- Ta₂Co (space group I4/mcm): hybrid DFT (HSE06) lowest q = 0 optical phonon frequency ν_opt (minus sign if imaginary) 66.48 1/cm
- Rb2CdZnBi2 (space group P-6m2): BEEF-vdW cell volume per atom 41.6 Å³/atom
- Mo₃IrAgAl₃ (space group P3m1): PET-OMAD-S (machine-learned potential) (remark: without LO-TO splitting) highest phonon wavenumber at q = 0 (without LO–TO splitting) 352 1/cm
- zirconium germanate (space group Cmmm), +0.8% (010) biaxial strain: DFT-PBEsol cell volume per atom 11.3 Å³/atom [measured: unstrained ZrGeO4 (I41/a): volume = 10.41 Å³/atom (diffraction)]
- copper zinc silicon sulfide (space group Pmn2₁): DFT (r2SCAN) cell volume per atom 17.9 Å³/atom [measured: volume = 18.26 Å³/atom (296 K, diffraction)]
- Cu₂ZnGeTe₄ (space group I4̄2m): vdW-DF2 E_f -0.22 eV atom⁻¹
- magnesium cyanamide (space group R3̄m), uniaxially strained by -2% along [112̄0]: DFT (r2SCAN) strain energy per atom 2.102 meV atom⁻¹, applied uniaxial stress (σ > 0 for tension) -2.866 GPa
- Cs₂RbAsF₆ (space group Fm3̄m), uniaxially strained by +1.6% along [110]: hybrid DFT (HSE06) (remark: without LO-TO splitting) highest phonon wavenumber at q = 0 (without LO–TO splitting) 477 1/cm
- SnHgS₂ (space group P3m1): PET-OMAD-S (machine-learned potential) (remark: doubtful: it relaxed to a cell whose proportions differ from the given one's by over 8%) cell volume per atom 26.2 Å³/atom
- HfTi3Si2C6 (space group P3m1), -0.75% biaxial strain in the (0001) plane: hybrid DFT (HSE06) calculated lowest direct band-gap energy E_dir 1.436 eV
- Rb₄TlF₅ (space group I4): PET-MAD-S 1.6 (machine-learned potential) C44 8.11 GPa, Hill-averaged Poisson ratio 0.316, vL (polycrystal) 3.125 km s⁻¹, transverse sound velocity vt of the polycrystalline aggregate 1.621 km s⁻¹, Debye temperature from elastic wave velocities 192.5 K
- NaRhTe2 (space group R3m): revTPSS calculated band gap 0.19 eV
- MgYZnGa (space group F4̄3m), in the MgYAuGa lattice: DFT (r2SCAN) average DOS within approximately ±0.2 eV of the Fermi level 0.231 states/eV per atom, avg. Fermi velocity vF 6.054 10⁵ m/s, directionally averaged bare plasma frequency 4.346 eV, (ρλ)_avg over directions 21.47 10⁻¹⁶ Ω m²
- PbCd₅Te₅S (space group R3): DFT (r2SCAN) (remark: doubtful) total (electronic + ionic) dielectric constant 12.7
- Ca2LaYZn2 (space group Pm): vdW-DF3-opt2 (remark: doubtful: it includes the strain energy of another functional's geometry) formation energy referenced to the I4mm phases of CaLaZn and CaYZn 12.15 meV atom⁻¹
- rhombohedral bismuth selenide (space group R3̄m): rVV10 cell volume per atom 29.9 Å³/atom [measured: volume = 28.38 Å³/atom (diffraction)]
- cubic gallium antimonide: hybrid DFT (HSE06) calculated band gap 0.81 eV [measured: band gap = 0.67 eV (direct)]
- YScO3 (space group P63/mmc): DFT (r2SCAN) E_f -3.85 eV atom⁻¹
- tetragonal SiS2 (space group I-42d): G0W0+BSE Eb^exc of the direct-exciton ground state 0.352 eV, spectral position of the lowest-energy bright exciton 4.665 eV, BSE refractive index at 589 nm 2.318
- K₂Ca₂BiAs (space group P4mm): DFT (r2SCAN) cell volume per atom 37.1 Å³/atom
- PoCl (space group C2/m), +2.25% biaxial strain in the (001) plane: DFT (LDA) (remark: doubtful: it relaxed to a cell whose proportions differ from the given one's by over 8%; without LO-TO splitting) highest phonon wavenumber at q = 0 (without LO–TO splitting) 188 1/cm
- B₃NP₂ (space group Imm2), uniaxially strained by +1.5% along [010]: DFT-PBEsol strain energy per atom 3.068 meV atom⁻¹, applied uniaxial stress (σ > 0 for tension) 6.894 GPa
- PtZnGe₄N₄ (space group P4₂/mcm): HISS lowest q = 0 optical phonon frequency ν_opt (minus sign if imaginary) -51.47 1/cm
- Mg6SSe2Te3 (space group Pm), -1.2% biaxial strain in the (100) plane: DFT-PBEsol total (electronic + ionic) dielectric constant 7.8
- Al₄SiGe₃P₄ (space group Cm): DFT (r2SCAN) a 19.44 angstrom, b 3.900 angstrom, length of lattice vector c 6.753 angstrom, crystal density 3.121 g/cc, average nearest-neighbor distance ⟨dNN⟩ 2.375 angstrom, lattice parameter β (conventional cell) 96.65 deg
- ScGa₂Al₂N₅ (space group R3m), +0.5% (0001) biaxial strain: PET-OMat-S (machine-learned potential) strain energy per atom 0.680 meV atom⁻¹, half-trace of the in-plane stress tensor (compression negative) 1.847 GPa
- MoIr (space group Cmmm): MACE-MPA-0 (machine-learned potential) (remark: without LO-TO splitting) highest phonon wavenumber at q = 0 (without LO–TO splitting) 170 1/cm
- B₄P₂AsSb (space group P3m1): PET-OMat-S (machine-learned potential) E_f 0.01 eV atom⁻¹
- cobalt phosphosulfide (space group Pmn2₁): TM E_f -0.64 eV atom⁻¹
- YGaAl2N4 (space group P-42m): AM05 average electron effective mass 0.23 m0
- TiZr₂Zn₃ (space group P4/mmm): r2SCAN+rVV10 average DOS within approximately ±0.2 eV of the Fermi level 0.295 states/eV per atom
- InAu₂Al (space group P4/mmm): DFT (LDA) E_f -0.22 eV atom⁻¹